DFT results

HSE06+D3 gives monoclinic Al6BeO10 (P21/c) a calculated lowest direct bandgap of 7.68 eV.
r2SCAN0 gives Li4GeS4 (Pnma) a calculated lowest direct bandgap of 4.69 eV. In the lab, it shows a band gap of 4.13 eV (orthorhombic).
r2SCAN+rVV10 predicts that perovskite BaZrS3 (Pnma) has a calculated lowest direct bandgap of 1.33 eV. Measurements on it find a band gap of 1.94 eV (powder).
DFT-HSE06 predicts that monoclinic NaB3O5 (P21/c) has a calculated lowest direct bandgap of 7.03 eV.
HSE06+D3 gives monoclinic In2Li2SiS6 (Cc) a calculated lowest direct bandgap of 3.27 eV. Experimentally, it has a band gap of 3.61 eV (powder).
DFT-r2SCAN predicts that Li2ZnGe (F-43m) has a calculated lowest direct bandgap of 0.98 eV.
DFT-r2SCAN gives cubic PtAs2 (Pa-3) a calculated lowest direct bandgap of 1.08 eV.
QSGW with the vertex predicts that cubic SrF2 (Fm-3m) (on the r2SCAN structure) has a calculated lowest direct bandgap of 12.37 eV.
DFT-HSE06 predicts that PbSiO3 (P2/c) has a calculated lowest direct bandgap of 4.36 eV.
mBJ gives anosovite-type Ta3N5 (based on the r2SCAN crystal structure) a calculated lowest direct bandgap of 2.43 eV.
HISS gives monoclinic NiP2 (based on the r2SCAN crystal structure) a calculated lowest direct bandgap of 2.00 eV. In the lab, NiP2 (C2/c) shows a band gap of 0.5 eV (monoclinic, polycrystal, thermal gap, extrapolated to 0 K, resistivity versus temperature).
r2SCANh gives RbTiO(AsO4) (Pna21) a calculated lowest direct bandgap of 4.59 eV.
HSE06+D3 predicts that Ag8SnSe6 (Pmn21) (remark: it relaxed far from the starting structure) has a calculated lowest direct bandgap of 0.86 eV. As measured, it has a band gap of 0.83 eV (optical absorption edge).
vdW-DF2 predicts that YAB (YAl3B4O12) has a calculated lowest direct bandgap of 5.40 eV. As measured, it has an optical gap of 7.5 eV (ultraviolet transmission cutoff).
HSEsol predicts that rock-salt VO has a calculated lowest direct bandgap of 3.30 eV.
B3LYP gives scheelite WCaO4 (based on the r2SCAN crystal structure) a calculated lowest direct bandgap of 6.00 eV.